Formula & Symmetry & System & Theory & Remark & Result & lab value \\
\hline
CrB-type nickel monoboride & - & - & SCAN & - & formation energy -0.3 eV/atom & formation enthalpy = -46.4 kJ/mol, or -0.24 eV/atom (orthorhombic, 298 K) \\
Lu$_{2}$NiZn & Fm$\bar{3}$m, No. 225 & - & DFT-PBEsol & - & bulk modulus 90 GPa & - \\
Cd5Se3Te2 & R3m & - & DFT (LDA) & doubtful: it includes the strain energy of another functional's geometry & formation energy -0.4 eV/atom & - \\
TaVGe & I4/mmm & - & LDA (VWN) & - & density of states within about 0.2 eV of the Fermi level 0.601 states/eV per atom & - \\
wurtzite AlN & P63mc & -2.25% biaxial strain in the (11-20) plane, other dimensions held & DFT (r2SCAN) & - & mean distance to the nearest neighbour 1.857 Å; shortest distance from Al to its first shell of neighbours 1.857 Å; longest distance from Al to its first shell of neighbours 1.870 Å & - \\
WMoRu & P4/nmm, No. 129 & - & SevenNet-l3i5 (machine-learned potential) & - & lowest optical phonon at the zone centre (negative if imaginary) 85.32 cm⁻¹ & - \\
Ca$_{4}$ZnIn & P4/mmm, No. 123 & - & MS0 & doubtful: it includes the strain energy of another functional's geometry & formation energy -0.2 eV/atom & - \\
Ca4Ta2O9 & P63/m & - & MACE-MPA-0 (machine-learned potential) & - & volume 14 Å³/atom & - \\
Sc$_{3}$Te$_{2}$Se & P$\bar{3}$m1, No. 164 & -3% uniaxial strain along [0001] & DFT (r2SCAN) & - & mean transverse strain 1.103 % & - \\
PbZn$_{4}$Te$_{2}$Se$_{3}$ & Cm, No. 8 & - & evGW@r2SCAN & - & calculated band gap 1.9 eV & - \\
MgCd$_{2}$Zn$_{3}$Se$_{6}$ & Cm, No. 8 & - & hybrid DFT (HSE06) & - & density 4.974 g/cm³; mean distance to the nearest neighbour 2.508 Å; lattice constant a 13.88 Å; lattice constant b 4.160 Å; lattice constant c 11.77 Å; β of the conventional cell 115.5 ° & - \\
BaLu$_{2}$Se$_{4}$ & Fd$\bar{3}$m, No. 227 & - & MACE-MPA-0 (machine-learned potential) & - & formation energy -1.8 eV/atom & - \\
GaBr$_{2}$I & P$\bar{1}$, No. 2 & at 8 GPa & r2SCAN+D3(BJ) & - & volume 26 Å³/atom & - \\
Ba$_{2}$CaSbBr$_{2}$Cl & P4/mmm, No. 123 & on the lattice of Sr2CaSbBr2Cl & PET-OMAD-S (machine-learned potential) & without LO-TO splitting & highest zone-center phonon 190 cm-1 & - \\
MgCu$_{5}$ & P6/mmm, No. 191 & - & DFT (r2SCAN) & - & resistivity from phonons at 300 K (in the basal plane) 8.775 μΩ cm; resistivity from phonons at 300 K (along c) 5.066 μΩ cm; electron-phonon coupling constant λ 0.358; electrons' mean free path at 300 K 14.29 nm & - \\
orthorhombic Al₃GaInSb₅ & Imm2, orthorhombic & - & r2SCANh & - & calculated band gap 1.4 eV & - \\
sphalerite (zinc monosulfide) & - & -1% uniaxial strain along [001] & vdW-DF3-opt1 & - & volume 19 Å³/atom & unstrained ZnS (F-43m): volume = 20.51 Å³/atom (diffraction) \\
RuO4 & I-42m & at 3 GPa & MN12-SX & - & calculated band gap 3.7 eV & - \\
Ag$_{2}$Si & R$\bar{3}$m, No. 166 & - & DFT-PBEsol & - & elastic constant C33 175.6 GPa; elastic constant C44 24.95 GPa; Drude plasma energy (mean over directions) 5.651 eV; Drude plasma energy (in the basal plane) 6.065 eV; Drude plasma energy (along c) 4.714 eV; resistivity times mean free path, ρλ (mean over directions) 14.78 10⁻¹⁶ Ω m² & - \\
Ca$_{2}$Li$_{2}$SeTeF$_{2}$ & P4mm, No. 99 & - & DFT (LDA) & - & formation energy -2.5 eV/atom & - \\
Al$_{2}$AsSb & P3m1, No. 156 & -0.5% biaxial strain in the (0001) plane & hybrid DFT (HSE06) & - & calculated band gap 1.0 eV & - \\
AgGaS$_{2}$ (silver gallium disulfide) & C2/m, No. 12 & - & DFT (r2SCAN) & - & static dielectric constant 12 & AgGaS2 (chalcopyrite, I-42d): static permittivity = 8.37 \\
AuCuInGaTe3Se & P1 & - & DFT-PBEsol & - & mean distance from Se to its 4 nearest neighbours 2.529 Å & - \\
BaSe$_{2}$S & P$\bar{4}$2$_{1}$m, No. 113 & -1% uniaxial strain along [100] & HISS & - & volume 28 Å³/atom & - \\